Computed values

[PBEsol] tetragonal RbMgH2Cl (P4/mmm, tetragonal): atomic volume = 18.3 Å³ per atom
[r2SCAN+SOC] tetragonal BeAu2SiS4 (I-4, tetragonal): atomic volume = 18.7 Å³ per atom
[SevenNet-0 (machine-learned potential)] Cs2PbF6 (P-3m1): atomic volume = 21.6 Å³ per atom
[PBEsol] hexagonal barium gallate (P6322, hexagonal): atomic volume = 15.7 Å³ per atom
[PBEsol] rhombohedral Ga3Al2P2N3 (R3m, rhombohedral): atomic volume = 14.4 Å³ per atom
[rev-vdW-DF2] rhombohedral Mg2Co3As (R-3m, rhombohedral): atomic volume = 13.4 Å³ per atom
[HSE06] cubic PbZn3S4 (P-43m, cubic): atomic volume = 23.4 Å³ per atom
[PBEsol] triclinic Rb2LuGaBr3Cl3 (P1, triclinic): atomic volume = 32.6 Å³ per atom
[vdW-DF-C09] TiNiCuAl (F-43m), -1% biaxial strain in the (001) plane: atomic volume = 12.8 Å³ per atom
[PBEsol] rhombohedral CsNa2Sb (R-3m, rhombohedral): atomic volume = 37.3 Å³ per atom
[HSE06] cubic Cu3AsSe4 (P-43m, cubic), at 0.5 GPa: atomic volume = 21.4 Å³ per atom
[PBEsol] Ti3C2 (P-3m1): atomic volume = 11.8 Å³ per atom
[LDA] H4NBr phase III: atomic volume = 9.9 Å³ per atom; vs expt.: volume 11.70 Å³/atom (diffraction)
[MACE-MPA-0 (machine-learned potential)] MgCdHg2Te4 (P-42m): atomic volume = 36.4 Å³ per atom
[PET-MAD-S 1.6 (machine-learned potential)] orthorhombic Zr6Ta3IrRh2 (Cmmm, orthorhombic): atomic volume = 19.0 Å³ per atom
[PBEsol] rhombohedral Zn2ScAl3O8 (R-3m, rhombohedral): atomic volume = 10.0 Å³ per atom